1. As3 Ba3 In1 [Pnma]: r2SCAN magnetic moment per atom 0.00 μB per atom
2. Li3Ga3N4 [I-42m], (111) surface: r2SCAN (remark: may be polar) surface energy 1.07 J m⁻²
3. As1 B2 P1 [Pmc2_1]: r2SCAN+rVV10 theoretical density 4.21 g cm⁻³, energy above the lowest-energy combination of other phases 26 meV atom⁻¹, cohesive energy 5.09 eV atom⁻¹
4. Ag2 Sc3 Zn2 [I4mm]: r2SCAN magnetic moment per atom 0.00 μB per atom
5. ThZr4Ti2TcSe16 [C2/m]: r2SCAN+rVV10 ΔHf -1.35 eV atom⁻¹
6. Pt7 Sn3 [C2/m]: r2SCAN theoretical density 16.88 g cm⁻³, energy above the lowest-energy combination of other phases 78 meV atom⁻¹, cohesive energy 5.31 eV atom⁻¹, total DOS at the Fermi energy 0.24 per eV per atom
7. copper aluminum ditelluride [P-3m1]: r2SCAN mean atomic volume 28.9 Å^3/atom
8. Ba2 Bi3 La2(211) surface [I2_13]: RPBE RPBE-calculated nitrogen adsorption energy ΔE_N* -2.04 eV
9. Al6 As4 Se4 Zn1 [P-42_1m]: r2SCAN+rVV10 mean atomic volume 23.2 Å^3/atom
10. Ni1 Si3 Ti3(001) surface [C2/m], non-spin-polarized: r2SCAN surface energy 1.86 J m⁻²
11. Mg9 P20 Pt1 Si10 [I-4]: r2SCAN incompressibility 82 GPa
12. beta-GeSe2 [P21/c]: r2SCAN+D4 ΔHf -0.30 eV atom⁻¹ [observed: formation enthalpy = -0.353 eV per atom (by combustion calorimetry in fluorine)]
13. B7 Sc2 W5(111) surface [Cmcm]: r2SCAN work function φ 4.41 eV
14. KBa4C12H8 [P-3m1]: r2SCAN+rVV10 magnetic moment per atom 0.00 μB per atom
15. Ni1 Pt3 [P6_3/mmc]: r2SCAN incompressibility 241 GPa
16. O6 Ru2 Sr1 [P-31m]: r2SCAN mean atomic volume 13.8 Å^3/atom
17. As6 Ge1 Pd4 Rh3 Ti6 [R3]: r2SCAN shear modulus of elasticity 36 GPa, E-modulus 101 GPa
18. Na3 O5 Sr1 Ta1 [P-1]: HSE06 calculated Eg (direct) 5.70 eV
19. Fe8 Se19 Sn3 [P2_1/c], non-spin-polarized: r2SCAN+rVV10 mean atomic volume 18.4 Å^3/atom
20. Al1 Ga1 Ni3 Si4(031) surface [Imm2], non-spin-polarized: r2SCAN surface energy 1.43 J m⁻²
21. Li12Cu10Te11 [P1]: r2SCAN+rVV10 shear modulus of elasticity 32 GPa, E-modulus 81 GPa
22. F3 H2 N1 Zn2 [Pmn2_1]: r2SCAN magnetic moment per atom 0.00 μB per atom
23. NaNbO2 [P63/mmc]: r2SCAN shear modulus of elasticity 112 GPa, E-modulus 273 GPa
24. FeAlCrO4 [Imma]: r2SCAN largest atom-resolved magnetic moment 3.22 Bohr magnetons, saturation magnetization 0.17 T, ferromagnetic stabilization energy relative to the lowest competing magnetic order -52 meV per magnetic atom
25. lithium nitride hydride [I4_1/a]: HSE06 calculated Eg (direct) 3.44 eV, theoretical density 1.25 g cm⁻³, energy above the lowest-energy combination of other phases -4 meV atom⁻¹
26. δ-LiV2O5 [Cmcm]: r2SCAN largest atom-resolved magnetic moment 0.35 Bohr magnetons, saturation magnetization 0.00 T, ferromagnetic stabilization energy relative to the lowest competing magnetic order -13 meV per magnetic atom
27. NaNb3N4 [P-3m1]: r2SCAN theoretical density 6.60 g cm⁻³, energy above the lowest-energy combination of other phases 119 meV atom⁻¹, cohesive energy 5.99 eV atom⁻¹, total DOS at the Fermi energy 0.03 per eV per atom
28. Te3S2O15 [P-1]: HSE06 calculated band gap 2.04 eV
29. Ge1 Rb8 S16 Zn11 [C2]: HSE06 calculated band gap 2.91 eV
30. As5 H3 S4 [P1]: r2SCAN+rVV10 magnetic moment per atom 0.00 μB per atom
31. Al7 Cr7 Ge1 O48 Sb8 Tl1 [C2]: r2SCAN+U incompressibility 228 GPa
32. Mo1 O32 Sn4 Ti6 W3 [P1]: r2SCAN ΔHf -2.52 eV atom⁻¹